Computed values

formula, space group, system, theory, result, measured
L10 AuCu, P4/mmm, +2% uniaxial strain along [110], rVV10+SOC, V/N 15.3 Å³ per atom, unstrained AuCu (P4/mmm): volume = 14.39 Å³/atom (diffraction)
LaNbO4, I41/a, -, HSE, computed energy gap 5.77 eV, "LaNbO4 (monoclinic fergusonite, C2/c): band gap = 4.35 eV (powder, UV-vis diffuse reflectance)"